Simulation summary

| compound | symmetry | case | experimental value | theory | remark | result |
|---|---|---|---|---|---|---|
| GaAlBi2 | Pmc2_1, #26 | - | - | MACE-MPA-0 (machine-learned potential) | - | shear modulus (Hill average) 17.06 GPa; Young's modulus (Hill average) 45.37 GPa; Poisson's ratio (Hill average) 0.330; longitudinal speed of sound in a polycrystal 3.221 km/s; transverse speed of sound in a polycrystal 1.625 km/s; elastic Debye temperature 169.0 K |
| WSSe | Cm, #8 | -1.5% uniaxial strain along [010] | - | PBE+D3(BJ) | - | longest distance from S to its first shell of neighbours 2.409 Å; mean transverse strain 0.294 % |
| Fe5Co4Ni | P4/mmm, #123 | - | - | GGA-PBE | doubtful: it includes the strain energy of another functional's geometry | energy of formation -0.04 eV per atom |
| SnGe2Si3N8 | C2 | - | - | PBE+D3(BJ) | - | calculated smallest direct gap 2.597 eV |
| β-SnSe | Cmcm, #63 | +1.6% uniaxial strain along [001] | unstrained SnSe (Pnma): smallest direct gap = 1.3 eV | LDA | doubtful | calculated smallest direct gap 0.402 eV |
| In2BiSbS4 | C2/m, #12 | - | - | GGA-PBEsol | - | lowest optical phonon at the zone centre (negative if imaginary) 56.50 cm⁻¹ |
| TiPtTe4 | P2/m | at 6 GPa | - | LDA | - | net moment 0.00 μB per atom |
| ScInSi2O7 | C2, #5 | +4.5% shear strain between [010] and [001] | - | GGA-PBE | - | mean distance to the nearest neighbour 1.725 Å; shortest distance from Sc to its first shell of neighbours 2.079 Å; longest distance from Sc to its first shell of neighbours 2.203 Å |
| BiBr3 | P-31m, #162 | - | - | r2SCAN+rVV10 | - | mean electron mass 0.51 electron masses |
| Ni3Ag3Sn2 | Pm, #6 | +3.6% biaxial strain in the (001) plane, other dimensions held | - | GGA-PBE | - | mean distance to the nearest neighbour 2.665 Å; shortest distance from Ni to its first shell of neighbours 2.593 Å; longest distance from Ni to its first shell of neighbours 3.245 Å |
| HfZr2NbO8 | Cm | - | - | r²SCAN | - | mean distance from the Nb site to its 6 nearest neighbours 2.051 Å |
| Pb6Cd2S3Se5 | Pm, #6 | - | - | PET-OMAD-S (machine-learned potential) | - | energy of formation -0.52 eV per atom |
| HgZnAl6 | P4/mmm, #123 | -2.4% biaxial strain in the (110) plane | - | r²SCAN | - | volume 16.3 Å³ per atom |
| Ni2Cu3 | C2/m, #12 | +0.75% biaxial strain in the (100) plane | - | GGA-PBE | doubtful | density of states within about 0.2 eV of the Fermi level 0.780 states/eV per atom |
| cubic antiperovskite Mn3ZnC | - | no spin | - | GGA-PBE | - | density of states within about 0.4 eV of the Fermi level 1.607 states/eV per atom; energy relative to the ferromagnetic start 221.6 meV per Mn atom |
| Cd2BiTaO6 | R-3, #148 | -3% biaxial strain in the (0001) plane, other dimensions held | - | LAK | doubtful | hole mass (harmonic mean over directions) 0.657 m_e |
| BaSrTi2O6 | Amm2, #38 | +3% uniaxial strain along [010] | Ba0.5Sr0.5TiO3 (alloy, Pm-3m): optical gap = 3.2 eV (film, spin-coated at 8000 rpm on Si(100), annealed 850 C, reflectance Tauc plot) | HSE06 | - | calculated band gap 3.18 eV |
| chalcopyrite CuAlSe2 | - | - | a = 5.617, c = 10.92 Å (chalcopyrite, 298 K), density = 4.7 g/cm³ (chalcopyrite) | GGA-PBEsol | - | lattice constant a 5.562 Å; lattice constant c 11.04 Å; density 4.835 g/cm³; mean distance to the nearest neighbour 2.398 Å |
| PdPtSe4O10 | P-1, #2 | +0.8% uniaxial strain along [001] | - | rVV10 | - | lattice constant a 5.737 Å; lattice constant b 6.723 Å; lattice constant c 7.130 Å; density 5.418 g/cm³; mean distance to the nearest neighbour 1.788 Å; shortest distance from Pd to its first shell of neighbours 2.061 Å |
| HfGeZrTiO8 | I-4 | - | - | PET-MAD-S 1.6+D3(BJ) (machine-learned potential) | - | volume 10.5 Å³ per atom |
| rhombohedral BaTiO3 | R3m | +1.5% uniaxial strain along [0001] | unstrained BaTiO3 (P4mm): electron mass = 6.5 m_e | revPBE | - | mean electron mass 1.09 electron masses |
| BaSrF2Cl2 | Imma, #74 | -0.75% uniaxial strain along [001] | - | r²SCAN | - | volume 21.6 Å³ per atom |
| KAgTe | P4/nmm, #129 | - | - | GGA-PBE | - | elastic constant C13 16.33 GPa; elastic constant C33 33.80 GPa; elastic constant C44 9.37 GPa |
| B2 LaMg | Pm-3m | -1% biaxial strain in the (110) plane | unstrained LaMg (Pm-3m): volume = 31.29 Å³/atom (diffraction) | PET-OMAD-S (machine-learned potential) | - | volume 29.6 Å³ per atom |